Ga2AlP3 (space group I-4m2), +2% biaxial strain in the (110) plane by DFT (r2SCAN) -> calculated band-gap energy 1.63 eV
NiPtHf2Ge2 (space group P-4m2, No. 115), +1% equibiaxial strain in (001) by GW (G₀W₀@PBE) -> calculated band-gap energy 0.77 eV
AlBaGeH (space group P3m1, No. 156) by GW (G₀W₀@PBE) -> calculated band-gap energy 1.01 eV
Ag2SrSi2 (space group I4/mmm, No. 139), +1% equibiaxial strain in (001) by PBE+D3 -> calculated band-gap energy 0.00 eV
Al2NP (space group P3m1, No. 156) by SCAN -> calculated band-gap energy 0.00 eV
ScGe2SbS5 (space group P3m1, No. 156) by DFT-LDA -> calculated band-gap energy 0.74 eV
Ti2WHfO8 (space group Cmmm, No. 65), -2% strain applied along the [100] axis by HSEsol -> calculated band-gap energy 0.00 eV
ordered CsPbCl1.5Br1.5 (space group Pmmm, No. 47), +2.4% strain applied along the [010] axis by HSE06@PBE -> calculated band-gap energy 2.06 eV; vs measured: unstrained CsPbCl1.5Br1.5 (alloy, Pnma): band gap 2.72 eV
ZnS (space group P6_3mc, No. 186), relaxed from P63mc polymorph 1 by DFT-LDA -> calculated band-gap energy 1.94 eV; vs measured: ZnS (sphalerite, F-43m): band gap 3.54 eV (298 K)
WRb2Cl6 (space group Fm-3m, No. 225), at 1 gigapascals by DFT (r2SCAN) -> calculated band-gap energy 0.00 eV
HfSn3O8 (space group Pmmm, No. 47) by HSE06@PBE -> calculated band-gap energy 3.39 eV
Mn2ZrTiO6 (space group R3), +1.5% biaxial strain in the (0001) plane by LAK -> calculated band-gap energy 1.87 eV
HgMgSeTe (space group Pmm2) by DFT (r2SCAN) -> calculated band-gap energy 0.81 eV
ordered InP0.375As0.625 (space group Pm, No. 6) by hybrid DFT (HSE06) -> calculated band-gap energy 0.72 eV
VCu3Se2S2 (space group Cmm2, No. 35), (010) in-plane biaxial strain of +2.4%, no out-of-plane cell relaxation by DFT (PBE) -> calculated band-gap energy 0.84 eV
ordered Hf0.5Zr0.5O2 (space group P2_1/c, No. 14), [001]–[010] shear strain: +3.38% by HSE06@PBE -> calculated band-gap energy 5.72 eV
cadmoselite (CdSe), -1.2% equibiaxial strain in (0001) by LDA (VWN) -> calculated band-gap energy 0.25 eV; vs measured: unstrained CdSe (wurtzite, P63mc): band gap 1.75 eV (300 K)
CoTiSi (space group P-62m, No. 189), -3% strain applied along the [1-100] axis by DFT (PBE) -> calculated band-gap energy 0.00 eV
Al4Au4ZrBa (space group P4mm, No. 99) by DFT (PBE) -> calculated band-gap energy 0.00 eV
In2Ga2Sb3P (space group R3m) by PBE0 -> calculated band-gap energy 0.50 eV
ordered PbZr0.5Ti0.5O3 (space group I4mm, No. 107), +0.8% strain applied along the [001] axis by LAK -> calculated band-gap energy 2.82 eV
ordered Mg0.25Zn0.75O (space group P3m1, No. 156) by GW (G₀W₀@PBE) -> calculated band-gap energy 2.38 eV; vs measured: Mg0.25Zn0.75O (alloy, P63mc): band gap 3.83 eV (film, optical absorption)
ordered Mg0.5Zn0.5O (space group R3m, No. 160) by GW (G₀W₀@PBE) -> calculated band-gap energy 3.27 eV; vs measured: Mg0.5Zn0.5O (alloy, P63mc): band gap 4.5 eV (film)
Ti2CSi (space group R-3m, No. 166), +0.75% equibiaxial strain in (10-10) by DFT (PBEsol) -> calculated band-gap energy 0.00 eV
BiSbSTe2 (space group R3m) by optB88-vdW -> calculated band-gap energy 0.25 eV
Ba2ZnTeO6 (space group Fm-3m), +2% biaxial strain in the (001) plane, other dimensions held by DFT (PBEsol) -> calculated band-gap energy 0.41 eV; vs measured: unstrained Ba2ZnTeO6 (12-layer polytype, R-3m): band gap 3.52 eV (powder, UV-visible absorption)
ordered In0.25Ga0.25Al0.5Sb (space group Pmm2, No. 25) by GW (G₀W₀@PBE) -> calculated band-gap energy 0.94 eV
post-perovskite Ga2O3 by HSE06@PBE -> calculated band-gap energy 3.03 eV; vs measured: Ga2O3 (beta, monoclinic, C2/m): band gap 4.6 eV (powder, 300 K, diffuse reflectance)
Sn3SSe5 (space group P3m1), on the lattice of Pt3SSe5 by PBE+D3(BJ) -> calculated band-gap energy 0.00 eV; vs measured: unstrained Sn3SSe5 (alloy, P-3m1): optical gap 1.41 eV (300 K, piezoreflectance)
TaBaTe3 (space group P6_3/mmc, No. 194), at 1.5 gigapascals by DFT (PBEsol) -> calculated band-gap energy 0.00 eV
Sr3SiSe (space group P3m1, No. 156), at 1 gigapascals by GW (G₀W₀@LDA) -> calculated band-gap energy 1.13 eV
ordered Hf0.75Zr0.25N (space group I4/mmm, No. 139), -1.2% equibiaxial strain in (110) by DFT (PBE) -> calculated band-gap energy 0.00 eV